First-principles data

Calculations on BiIr3Sn2TaVZr (space group No. 8) with r2SCAN yield an E_f of -0.6 eV per atom.

Calculations on the (010) surface of As2Cs2GaNa (space group No. 72) with r²SCAN+rVV10 yield an ionisation potential from a semi-local functional of 1.72 eV and an electron affinity (semilocal DFT) of 0.16 eV.

Calculations on Br6Mg2Ru (space group No. 148) with r²SCAN+rVV10 yield an E_f of -1.2 eV per atom.

Calculations on Au2CMo2O2 (space group No. 166) with PBEsol yield a magnetic moment per atom of 0.0 Bohr magnetons per atom.

Calculations on B4LaW (space group No. 65) with r²SCAN+rVV10 yield a V/N of 12 Å³ per atom.

Calculations on AcBi2Cu (space group No. 139) with r²SCAN+rVV10 yield a V/N of 28 Å³ per atom.

Calculations on Ba7Hf4O15 (space group No. 139) with HSE06 yield a theoretical electronic band gap of 3.9 eV.

With r2SCAN, we obtain for S32Ti31 (space group No. 8) an E_f of -1.6 eV per atom.

Calculations on B3CoW (space group No. 63) with r2SCAN yield an E_f of -0.2 eV per atom.

With r2SCAN, we obtain for Mo7Se8 (space group P31) (remark: the magnetic order is undecided) a largest site-resolved magnetic moment of 1.65 μ_B, a saturation magnetic polarisation J_s of 0.07 T, an abs((N_↑ − N_↓)/(N_↑ + N_↓)) at E_F of 68 % and a FM stabilisation energy against the most favourable competing order of 1 meV per magnetic atom.

With r²SCAN+U, we obtain for Al8Co3MgO16 (space group No. 115) an elastic shear modulus of 102 GPa and a Young modulus of 263 GPa.

With r²SCAN+rVV10, we obtain for O28ReS4Sb5 (space group No. 2) an elastic shear modulus of 47 GPa and a Young modulus of 108 GPa.

With r2SCAN, we obtain for SrPdC4 (space group P6/mmm) a crystallographic density D_x of 4.35 g cm⁻³, an energy above the lowest-energy combination of other phases of 39 meV atom⁻¹, a crystal binding energy relative to isolated atoms of 6.24 eV per atom and a density of states at the Fermi energy of 0.29 per eV per atom.

With r2SCAN, we obtain for the (010) surface of GaSiTa (space group No. 63) (remark: on (010), next to Ta) a ΔE‡_diss from H2(g) (r²SCAN) of 0.25 eV, a r²SCAN barrier height ΔE‡ for dissociating adsorbed H2 of 0.31 eV and a transition-state energy E_TS for dissociative adsorption of H2 (r²SCAN) of 0.25 eV.

Calculations on BiO3Tl (space group No. 148) with r²SCAN+rVV10 yield an elastic shear modulus of 19 GPa and a Young modulus of 49 GPa.

Calculations on the (110) surface of LiGdSi2N4 (space group I-4) with r2SCAN (remark: may be polar) yield a surface energy σ of 2.1 J m-2.

With G0W0 with spin-orbit coupling, we obtain for Ir7As5Te2Se9 (space group P1) a theoretical electronic band gap of 0.9 eV.

Calculations on BNdNi (space group No. 129) with r²SCAN+rVV10 yield a bulk modulus B of 68 GPa.

With r2SCAN, we obtain for WRu3 (space group P63/mmc) a bulk modulus B of 335 GPa.

With r²SCAN+rVV10, we obtain for CuBS2 (space group Pca21) a magnetic moment per atom of 0.0 Bohr magnetons per atom.

Calculations on CoFeTi2 (space group No. 225) with r2SCAN yield a magnetic moment per atom of 0.2 Bohr magnetons per atom.

Calculations on B2CaIr2 (space group No. 70) with r²SCAN+rVV10 yield a V/N of 15 Å³ per atom. Measurements on it find a volume of 14.59 Å³/atom (diffraction).

With r2SCAN, we obtain for MoN2Zn (space group No. 194) a magnetic moment per atom of 0.0 Bohr magnetons per atom.

Calculations on the (10-15) surface of HfNSc2 (space group No. 156) with r2SCAN yield a surface energy σ of 1.5 J m-2.

With the study of a defect (r²SCAN, against HSE06's band edges, with one trapped carrier's self-interaction removed), we obtain for Na in an interstitial position (Na(i)) in HfNO3P (space group No. 76) an energy of formation of the defect with the Fermi energy at the gap centre, in the growth limit that favours it of 5.93 eV and a sodium interstitial defect formation energy relative to the pure element, with the Fermi level at midgap of 3.32 eV.

Calculations on α-OSn (space group No. 129) with r²SCAN+rVV10 yield a magnetic moment per atom of 0.0 Bohr magnetons per atom.

Calculations on Ge2HfO6 (space group No. 15) with r²SCAN+rVV10 yield a V/N of 14 Å³ per atom.

With r2SCAN, we obtain for GdNaO2 (space group No. 141) a crystallographic density D_x of 6.22 g cm⁻³, an energy above the lowest-energy combination of other phases of -117 meV atom⁻¹ and a crystal binding energy relative to isolated atoms of 5.65 eV per atom.

With DD-r²SCANH with spin-orbit coupling, we obtain for LiCa3AlAs2Se2 (space group P2/m) a theoretical electronic band gap of 2.1 eV.

Calculations on BiLa3O2S4 (space group No. 11) with r²SCAN+rVV10 yield a V/N of 24 Å³ per atom.

Calculations on Au4C3Ti4 (space group No. 164) with r2SCAN yield an E_f of -0.7 eV per atom.

With r2SCAN, we obtain for Ga4Re24Ti (space group No. 217) a bulk modulus B of 321 GPa.